Computed values

Ba2Rh (P-3m1), (11-20) surface, 11.1 Å film / DFT-LDA / calculated band gap E_g: 0.00 eV
orthorhombic AsAuTe (Pca21, #29) / HISS / calculated band gap E_g: 0.83 eV
hafnium zirconium tantalum silicide (HfZrTa2Si2), film with its surfaces parallel to the (100) planes, about 8 Å thick / HISS / calculated band gap E_g: 0.00 eV
tetragonal Co-Ga compound Co3Ga (I4/mmm, #139) / r2SCAN+rVV10 / calculated band gap E_g: 0.00 eV
Zr4TiIn3 (I4/mmm) / DFT (PBEsol) / calculated band gap E_g: 0.00 eV
Co-Ni-Cu compound CoNiCu3, film with its surfaces parallel to the (11-20) planes, about 7 Å thick, with Pt for the outermost Co / HSE06 hybrid DFT / calculated band gap E_g: 0.00 eV
beta-La / DFT (PBEsol) / calculated band gap E_g: 0.00 eV [lab value: band gap 0 eV (fcc, a metal, no gap)]
orthorhombic AlIn2PdRh2Zr3 (Amm2, #38) / HSE06 hybrid DFT / calculated band gap E_g: 0.00 eV
Cs2AgVS4 (Fddd), (010) surface, 7.0 Å film / HSE06 hybrid DFT / calculated band gap E_g: 2.39 eV
orthorhombic platinum nickel germanide (Pt5NiGe4) (Amm2, #38), (010) facet, 6.9 Å film / HSE06 hybrid DFT / calculated band gap E_g: 0.00 eV
(110) monoclinic Cs2STe2Zn2 surface (C2/m, #12), 12.4 Å film / MS0 / calculated band gap E_g: 2.36 eV
orthorhombic Pd12S2SeTe (Imm2, #44) / HSE06 hybrid DFT / calculated band gap E_g: 0.00 eV
In2Te3 (P-3m1) / PBEsol+D3(BJ) / calculated band gap E_g: 0.00 eV [lab value: In2Te3 (F-43m): band gap 1.2 eV]
(100) tetragonal Pb3SSe4Sn2 surface (I4/mmm, #139), 6.4 Å film / HSE06 hybrid DFT / calculated band gap E_g: 0.00 eV
Ti6CrMn2Ir3 (Cmmm) / HSEsol / calculated band gap E_g: 0.00 eV
(110) half-Heusler NiSbTi surface, 6.2 Å film / HSE06 hybrid DFT / calculated band gap E_g: 0.00 eV
(10-10) hexagonal Nb-Cu-Al compound Nb2CuAl3 surface (P63/mmc, #194), 4.4 Å film / HSE06 hybrid DFT / calculated band gap E_g: 0.00 eV
monoclinic Zr-Mn-In compound ZrMn3In6 (Pm, #6) / HSE06 hybrid DFT / calculated band gap E_g: 0.00 eV
(001) NaCl-type BrK surface, 9.8 Å film / GW (G₀W₀@r2SCAN) (remark: doubtful) / calculated band gap E_g: 7.56 eV [lab value: bulk BrK (Fm-3m): band gap 7.6 eV]
hexagonal nickel chloride (NiCl2) (P63mc, #186) / HISS / calculated band gap E_g: 5.05 eV [lab value: NiCl2 (R-3m): band gap 4.7 eV (single crystal, 100 K, photoconductivity)]
(11-20) rhombohedral Ba-Pd-Zn-Al compound BaPdZnAl surface (R3m, #160), 10.9 Å film / WC / calculated band gap E_g: 0.00 eV
(110) tetragonal Hf-Mn-Ga compound Hf5Mn4Ga surface (P4/mmm, #123), 4.5 Å film / HSE06 hybrid DFT / calculated band gap E_g: 0.00 eV
Cr2GaC (R3m), (11-20) surface, 7.1 Å film / DFT (PBEsol) / calculated band gap E_g: 0.00 eV [lab value: bulk Cr2GaC (Cr2AlC type, P63/mmc): band gap 0 eV (a metal, no gap)]
orthorhombic Hf-Nb-Pd-Al compound Hf3Nb3Pd4Al6 (Amm2, #38) / HSE12s / calculated band gap E_g: 0.00 eV